Computed values

With DD-RSH-CAM, we obtain for C₂₈H₃₀O₂S₂ (space group P-1) (at 1 GPa) a calculated band gap of 2.38 eV.

Calculations on Au₃Ni₄Si (space group P4/mmm) (at 9 GPa) with r²SCAN yield a calculated band gap of 0.00 eV.

Calculations on Mg₃Pd₄Ga₂ (space group P-3m1) with optB86b-vdW yield a calculated band gap of 0.00 eV.

Calculations on VCoGe (space group Pnma) (-2.4% biaxial strain in the (001) plane) with HSE yield a calculated band gap of 0.00 eV.

With r²SCAN+D3(BJ), we obtain for rhombohedral Bi2Se3 (space group R-3m) (+3% uniaxial strain along [1-100], other dimensions held) a calculated band gap of 0.58 eV. When unstrained Bi2Se3 (tetradymite, R-3m) is measured, the band gap is 0.27 eV (298 K).

Calculations on NaCrO2 (space group C2/m) with PBEsol+DMFT yield a calculated band gap of 2.99 eV.

With HSE, we obtain for Ti2RuNi2Si5 (space group I4mm) (I4mm order with 69% unlike pairs) a calculated band gap of 0.00 eV.

Calculations on UCo₄Sn (space group F-43m) (+1% uniaxial strain along [111]) with HSE yield a calculated band gap of 0.00 eV.

With PBE0-1/3, we obtain for Mg₂AgCl₅ (space group Cmcm) a calculated band gap of 6.05 eV.

With DD-r²SCANH, we obtain for SbGaO₃ (space group R3m) a calculated band gap of 4.77 eV.

With DFT-LDA, we obtain for A15 Ti₃Ir (+2% uniaxial strain along [001]) a calculated band gap of 0.00 eV. When unstrained Ti3Ir (Pm-3n) is measured, the band gap is 0 eV (a metal, no gap).

Calculations on Ce2PdPt5Al4 (space group Cmmm) with HSE yield a calculated band gap of 0.00 eV.

Calculations on Co₇Au₂ (space group P-31m) (on the lattice of Pd7Au2) with HSE12s yield a calculated band gap of 0.00 eV.

With HSE, we obtain for In2AsSb (space group Aem2) a calculated band gap of 0.19 eV. Measurements on InAs0.50Sb0.50 (alloy, zinc blende, F-43m) find a band gap of 0.11 eV (film, 5 K, magneto-infrared transmission).

With HSE12s, we obtain for C₈H₈Fe₂N₈O₄S₂ (space group P-1) (at 0.5 GPa) (remark: doubtful: a label or description may not fit the structure that was computed) a calculated band gap of 2.76 eV.

Calculations on CaTiF6 (space group R-3) with LC-ωPBE yield a calculated band gap of 12.91 eV.

Calculations on TaSiC₂ (space group P3m1) (-1.6% biaxial strain in the (0001) plane) with GGA-PBEsol yield a calculated band gap of 0.00 eV.

With r²SCAN, we obtain for NbW₅ (space group C2/m) a calculated band gap of 0.00 eV.

Calculations on ScBN2 (space group C2/m) (-1% uniaxial strain along [100]) with r²SCAN (remark: doubtful: the gap is so narrow that the bands may be crossed or inverted) yield a calculated band gap of 0.14 eV.

With DD-r²SCANH, we obtain for C₇H₆ClNO₂ (space group P-1) (at 6 GPa) a calculated band gap of 5.50 eV.

With HSE12, we obtain for Ti4CoGa3 (space group P4/mmm) a calculated band gap of 0.00 eV.

Calculations on BaMg₂Si₂O₇ (space group C2/c) (-1% uniaxial strain along [100]) with DD-r²SCANH yield a calculated band gap of 8.64 eV.

With HSE, we obtain for InGaS₃ (space group P6₁) (-4.5% uniaxial strain along [0001]) a calculated band gap of 3.27 eV. In the lab, unstrained InGaS3 (P61) shows a band gap of 2.73 eV (imaging spectroscopic ellipsometry).

Calculations on C₄H₈N₂O₂Se (space group P-1) with DD-r²SCANH yield a calculated band gap of 4.88 eV.